Simulation summary

compound & space group & case & theory & remark & highest zone-center phonon [cm⁻¹] & observed \\
\hline
FeB-type TiSi & Pnma & - & DFT (PBEsol) & without LO-TO splitting & 465 & - \\
Al₂C₂W₃Zr & P3m1 & - & PET-OMat-S (machine-learned potential) & without LO-TO splitting & 632 & - \\
Al₂As₂BSb & I-4m2 & - & PET-OMAD-S+D3(BJ) (machine-learned potential) & without LO-TO splitting & 566 & - \\
rock-salt NaCl & Fm-3m & +1.5% biaxial strain in the (001) plane, other dimensions held & r2SCAN meta-GGA & without LO-TO splitting & 184 & NaCl (Fm-3m): highest zone-centre phonon = 164 cm⁻¹ (film, far-infrared transmission) \\
WGeSi & I4mm & - & DFT (PBEsol) & without LO-TO splitting & 370 & - \\
O₂Si & Cc & - & DFT (PBEsol) & without LO-TO splitting & 1231 & O2Si (P42/mnm): highest zone-centre phonon = 966.2 cm⁻¹ (Raman) \\
hexagonal B₂Mg & - & - & r2SCAN meta-GGA & doubtful; without LO-TO splitting & 709 & - \\
rock-salt ClCs & Fm-3m & - & DFT (PBEsol) & without LO-TO splitting & 98 & ClCs (Pm-3m): highest zone-centre phonon = 101 cm⁻¹ (film, far-infrared transmission) \\
rock-salt SeSr & - & - & DFT (PBEsol) & without LO-TO splitting & 137 & zone-centre TO phonon = 141 cm⁻¹ \\
Ga₃PSb₂ & Imm2 & - & PET-OMAD-S (machine-learned potential) & without LO-TO splitting & 340 & - \\
O₄SiTi & I-4m2 & - & MACE-MPA-0 (machine-learned potential) & without LO-TO splitting & 1008 & - \\
AlMoNiRu & P4mm & - & DFT (PBEsol) & without LO-TO splitting & 326 & - \\
layered LiCoO2 & R-3m & -1% biaxial strain in the (10-10) plane & DFT (PBEsol) & without LO-TO splitting & 594 & unstrained LiCoO2 (rhombohedral layered, R-3m): highest zone-centre phonon = 595 cm⁻¹ (Raman spectroscopy) \\
PtSbY & F-43m & pressurized to 1 GPa & DFT (PBEsol) & without LO-TO splitting & 189 & - \\
NaTl-type InNa & - & - & DFT (PBEsol) & without LO-TO splitting & 174 & - \\
B₂GaN₂P & I-4m2 & - & MACE-MPA-0 (machine-learned potential) & without LO-TO splitting & 700 & - \\